Simulation summary

hybrid DFT (HSE06) predicts that a (100)-oriented surface of Hf₂Rh₂In intermetallic [P4/mbm] (11.3 Å film) (remark: doubtful: it includes the strain energy of another functional's geometry) has a surface energy σ of 1.80 J m⁻².

DFT (PBEsol) gives neutral boron at an interstitial site (Bᵢ) in EuMn₂As₂ (europium manganese arsenide) [P3̄m1] (30-atom cell) a maximum host-atom displacement of 0.267 Å.

rMS-RPBEl gives ZrTiTa₃Si₄ (zirconium titanium tantalum silicide) [P2₁] (remark: doubtful: it includes the strain energy of another functional's geometry) a formation enthalpy of -0.71 eV/atom.

MACE-MPA-0 (machine-learned potential) predicts that a (001)-oriented surface of LiO (lithium oxide) [Pnma] (12.3 Å film) has a surface energy σ of 0.81 J m⁻².

DFT (PBEsol) predicts that a neutral vacancy on the sulfur sublattice (V_S) in a sheet of Hf₃S₃Se₂Te (36-atom cell) (remark: doubtful) has a workfunction of 4.66 eV.

PET-OMat-S (machine-learned potential) predicts that Mo₂RhNi intermetallic [Pmmm] has a bulk modulus B of 244 GPa.

hybrid DFT (HSE06) predicts that V₃B₂ (vanadium boride) [Cmcm] has a density of states within about 0.4 eV of the Fermi energy of 0.450 states/eV per atom.

vdW-DF-C09 predicts that a (110)-oriented surface of WPtNi intermetallic [I4mm] (9.6 Å film) has a workfunction of 4.68 eV.

hybrid DFT (HSE06) predicts that nickel at the lithium position (Ni_Li) in a sheet of LiH₂N (25% Ni) has a calculated width of the largest electronic gap close to E_F of 3.402 eV, a calculated gap between the highest occupied and lowest unoccupied levels of 3.402 eV, a total magnetization of the cell of 1 Bohr magnetons and a maximum site-projected spin moment of 0.979 Bohr magnetons.

DFT (PBEsol) gives LiZrCu₂Au₂ intermetallic [Imm2] an atomic volume of 16.0 A^3/atom.

DFT (PBEsol) gives a (001)-oriented surface of TiSe₂ (titanium selenide) [Fd3̄m] (10.0 Å film) a workfunction of 5.44 eV.

DFT (r2SCAN) predicts that a (112̄0)-oriented surface of TiTaC (titanium tantalum carbide) [P3m1] (4.6 Å film) has an average nearest-neighbor distance of 2.048 Å, a slab thickness d between the centres of the outermost atoms of 2.998 Å and a minimum interatomic distance of 2.013 Å.

DFT (PBEsol) gives neutral fluorine at an interstitial site (Fᵢ) in RaFeTeO₆ [P312] (27-atom cell) a total magnetization of the cell of 7 Bohr magnetons and a maximum site-projected spin moment of 1.825 Bohr magnetons.

GAM predicts that SrAgTaS4 [P21/m] has a reciprocal of the direction-averaged inverse hole effective mass of 2.721 mₑ.

DFT (r2SCAN) predicts that a neutral sodium self-interstitial (Naᵢ) in NaAlP₂S₆ [Fdd2] (40-atom cell, from the pure elements) has an E_form of -0.27 eV.

B3PW91 predicts that N substituting for O in Pd2OCl2 [I41/amd] (25% N) has a calculated width of the largest electronic gap close to E_F of 1.455 eV, a total magnetization of the cell of 1 Bohr magnetons and a maximum site-projected spin moment of 0.163 Bohr magnetons.

hybrid DFT (HSE06) gives a (110)-oriented surface of HgZnTe₂ (mercury zinc telluride) [I4̄2d] (8.9 Å film) an average nearest-neighbor distance of 2.662 Å, a slab thickness d between the centres of the outermost atoms of 7.377 Å and a minimum interatomic distance of 2.595 Å.

DFT (r2SCAN) gives a (112̄0)-oriented surface of NaYTl₂Cl₆ (sodium yttrium thallium chloride) [R3̄] (11.3 Å film) an E_vac − E_CBM of 3.01 eV.

HSE12s gives a two-dimensional (2D) nanosheet of WO₂Cl₂ [Cc] (2 layers) a calculated E_g^dir of 3.328 eV. Experiment gives bulk WO2Cl2 (Cc) a band gap of 2.8 eV (UV-vis diffuse reflectance).

DFT (r2SCAN) gives a neutral O interstitial in Ti4CSb2P [P-3m1] (32-atom cell) a maximum host-atom displacement of 0.154 Å.

r²SCAN+SOC predicts that the (101) surface of Ba5Sr4Mg [P4/mmm] (8.6 Å film) has a workfunction of 2.42 eV.

optB88-vdW predicts that a neutral Pd-on-In antisite (8-fold site) in MgPd4In3 [I4/mmm] (32-atom cell) has a density of states within about 0.4 eV of the Fermi energy of 0.364 states/eV per atom.

hybrid DFT (HSE06) predicts that a neutral vacancy on the strontium sublattice (V_Sr) (site 3 of 3) in Sr₄Bi₂O (strontium bismuth oxide) [P2₁/m] (28-atom cell, from the pure elements) has an E_form of 3.14 eV.

hybrid DFT (HSE06) gives Cs substituting for K in KBa2O6I [R-3] (1 in 4) a calculated width of the largest electronic gap close to E_F of 4.668 eV and a calculated gap between the highest occupied and lowest unoccupied levels of 4.668 eV.